{"formula": "Ta2W3S8Se2", "sg": "Cm, No. 8", "case": "sheet, number of layers: 1", "xc": "r2SCAN+D3(BJ)", "theoretical energy band gap [eV]": 0.29}
{"formula": "Rh2Pt", "sg": "I4/mmm", "case": "(110) surface, 9.5 Å film", "xc": "HSE12", "theoretical energy band gap [eV]": 0.00}
{"formula": "Sr2IrAuIn4", "sg": "Amm2", "case": "(010) surface, 4.5 Å film", "xc": "r²SCAN", "theoretical energy band gap [eV]": 0.00}
{"formula": "InGaAlP3", "sg": "Cmc2_1, No. 36", "xc": "r²SCAN", "theoretical energy band gap [eV]": 1.82}
{"formula": "bismuth selenide iodide", "sg": "Pnma, No. 62", "experimental value": "band gap 1.32 eV (SbSI type)", "xc": "HSE06@PBE", "theoretical energy band gap [eV]": 2.24}
{"formula": "Mo3InS3", "sg": "P63/m", "case": "(0001) surface, 4.4 Å film", "xc": "r2SCAN+SOC", "theoretical energy band gap [eV]": 0.00}
{"formula": "(010)-oriented LiNd2O3H surface", "sg": "Immm, No. 71", "case": "d_slab = 3.6 Å", "xc": "HSE06", "theoretical energy band gap [eV]": 4.22}
{"formula": "CaCu2AsP", "sg": "P3m1, No. 156", "xc": "PBEsol+DMFT", "theoretical energy band gap [eV]": 0.00}
{"formula": "HfTiCu", "sg": "I4mm", "case": "(110) surface, 6.4 Å film", "xc": "HSE06", "theoretical energy band gap [eV]": 0.00}
{"formula": "Sc4PtNi3", "sg": "R-3m", "case": "(11-20) surface, 8.9 Å film", "xc": "HSE12s", "theoretical energy band gap [eV]": 0.00}
{"formula": "Co3Si", "sg": "Pmmn, No. 59", "experimental value": "Co3Si (phase not stated): band gap 0 eV (metallic, no gap)", "xc": "WC", "theoretical energy band gap [eV]": 0.00}
{"formula": "(110)-oriented Ba2AuCu surface", "sg": "Fm-3m, No. 225", "case": "d_slab = 8.2 Å", "xc": "HSE06", "theoretical energy band gap [eV]": 0.00}
{"formula": "K3Na2I5", "sg": "Immm", "case": "(010) surface, 10.3 Å film", "xc": "HSE06", "theoretical energy band gap [eV]": 4.79}
{"formula": "RuOs2P12", "sg": "P-1", "xc": "B3LYP", "theoretical energy band gap [eV]": 2.48}
{"formula": "zinc telluride", "sg": "R-3m, No. 166", "case": "sheet, number of layers: 1", "experimental value": "bulk ZnTe (F-43m): band gap 2.26 eV (298 K)", "xc": "HSE06+D3", "theoretical energy band gap [eV]": 1.88}
{"formula": "MnPb2", "sg": "I4/mcm", "xc": "PBEsol+DMFT", "remark": "not the ground state", "theoretical energy band gap [eV]": 0.00}
{"formula": "Mg6PtGa2", "sg": "P-62m, No. 189", "xc": "HSE06", "theoretical energy band gap [eV]": 0.00}
{"formula": "(10-10)-oriented wurtzite manganese monoselenide surface", "case": "d_slab = 3.6 Å", "experimental value": "MnSe (P63mc): band gap 3.5 eV (nanostructure, optical gap)", "xc": "HSE06", "remark": "not the ground state", "theoretical energy band gap [eV]": 2.38}
{"formula": "Ni5Cu4", "sg": "I4/mmm, No. 139", "xc": "r²SCAN", "theoretical energy band gap [eV]": 0.00}
{"formula": "(100)-oriented ordered Mg0.75Zn0.25O surface", "sg": "P4/nmm, No. 129", "case": "d_slab = 4.5 Å", "xc": "HSE06", "theoretical energy band gap [eV]": 1.74}
{"formula": "LiBeN", "sg": "P21/c", "case": "(001) surface, 11.8 Å film", "xc": "HISS", "theoretical energy band gap [eV]": 3.11}
{"formula": "RuCo3", "sg": "P-3m1, No. 164", "xc": "r²SCAN", "theoretical energy band gap [eV]": 0.00}
{"formula": "(100)-oriented MgNb2Ir2 surface", "sg": "P4/mbm, No. 127", "case": "d_slab = 7.6 Å", "xc": "HSEsol", "theoretical energy band gap [eV]": 0.00}
{"formula": "CsNa2CuS2", "sg": "I4/mmm, No. 139", "xc": "HSE12", "theoretical energy band gap [eV]": 3.64}